compound & space group & case & experimental value & functional & remark & result \\
\hline
tetragonal CdMg$_{2}$Te$_{4}$Zn & No. 111 & - & - & HSE06 & - & theoretical band gap 2.40 eV \\
orthorhombic Ba$_{3}$SSe$_{2}$ & No. 71 & - & - & DSH & - & theoretical band gap 3.47 eV \\
Y2Se3 & P-3m1 & - & - & HSE06 & - & theoretical min. direct gap 2.318 eV \\
cubic Ag$_{7}$Ir & No. 225 & - & - & BEEF-vdW & without LO-TO splitting & highest Γ-point phonon frequency 170 cm⁻¹ \\
orthorhombic AlAsGaN & No. 17 & biaxial ε$_{∥}$ = +2%, (010) plane & - & r²SCAN & - & cell length a 5.130 Å; b-axis length 4.932 Å; cell parameter along the c axis 5.166 Å; ρ$_{calc}$ 4.717 g/cc; mean nearest-neighbour distance 2.112 Å; shortest Ga–neighbor distance in the first coordination shell 2.122 Å \\
trigonal CaSb$_{2}$Sr$_{2}$ & No. 164 & - & - & r²SCAN0 & - & theoretical min. direct gap 2.045 eV \\
YSF & Pnma & -1% biaxial strain in the (001) plane & - & r²SCAN & without LO-TO splitting & highest Γ-point phonon frequency 470 cm⁻¹ \\
tetragonal Ru$_{3}$Si$_{2}$W & No. 123 & - & - & WC & - & D(E) averaged from about 0.4 eV below to about 0.4 eV above E$_{F}$ 0.425 states/eV per atom \\
CdSiBr6 & R-3 & - & - & r²SCAN & - & atomic volume 27.3 Å³ per atom \\
cubic GaNiTa & No. 216 & biaxial ε$_{∥}$ = -1%, (001) plane & - & HSE06 & - & ρ$_{calc}$ 11.26 g/cc; mean nearest-neighbour distance 2.457 Å; shortest Ga–neighbor distance in the first coordination shell 2.457 Å; distance from gallium to the furthest atom in its first coordination sphere 2.457 Å; lattice strain perpendicular to the (001) planes 0.813 % \\
tetragonal NSnSr & No. 129 & - & - & HSE06 & - & formation energy -0.41 eV per atom \\
CoRhIn2O8 & P-1 & - & - & PBEsol & - & total magnetic moment per atom 0.15 μ_B/atom \\
MgTe2 & Pnnm & - & MgTe2 (Pa-3): volume = 28.89 Å³/atom (diffraction) & HSE06 & - & atomic volume 30.1 Å³ per atom \\
tetragonal Ag$_{2}$CdGeS$_{4}$ & No. 121 & +2% [100] uniaxial strain & unstrained Ag2CdGeS4 (orthorhombic, Pna2_1, Pna21): band gap = 2.32 eV & B3LYP & - & theoretical min. direct gap 1.881 eV \\
monoclinic AlCaGaZn$_{2}$ & No. 5 & - & - & HSE06 & - & theoretical band gap 0.00 eV \\
La2Ni2GeAs & P-6m2 & - & - & PBEsol & - & lowest zone-center optical phonon frequency (negative if imaginary) 77.70 cm⁻¹; ρ$_{ph}$(300 K) in the ab plane 42.73 micro-ohm cm; ρ$_{c}$ (phonon-limited, 300 K) 446.3 micro-ohm cm; total EPC strength λ 0.408; conduction-electron mean free path at 300 K 4.120 nm \\